compound & space group & case & method & volume [A^3/atom] & measured \\
\hline
CaRh₂Sn₂ & No. 69 & - & r2SCAN meta-GGA & 22 & - \\
MnFePdGa & No. 216 & - & TM & 13 & - \\
Ag2CdSnSe4 & I-42m & +4.5% biaxial strain in the (110) plane & GGA-PBEsol & 28 & - \\
MgHfIrTl & No. 216 & - & rSCAN & 18 & - \\
ZnAlAsS & No. 160 & - & GGA-PBEsol & 21 & - \\
tantalum nitride (TaN) & No. 221 & - & PET-OMAD-S (machine-learned potential) & 12 & TaN (P6/mmm): volume 11.28 Å³/atom (diffraction) \\
Pt₂AgGa₂ & No. 164 & - & r2SCAN meta-GGA & 17 & - \\
Ti₂TaAl₉ & No. 69 & - & GGA-PBEsol & 16 & - \\
PNO2F6 & C2/m & at 3 GPa & HSE06+D3 & 11 & - \\
TaW & No. 129 & - & PET-OMAD-S (machine-learned potential) & 17 & - \\
KCO3 & R-3c & - & HISS & 18 & KCO3 (P21/c): volume 15.44 Å³/atom (diffraction) \\
Ti₃PtN & No. 221 & - & HSE06 hybrid DFT & 13 & - \\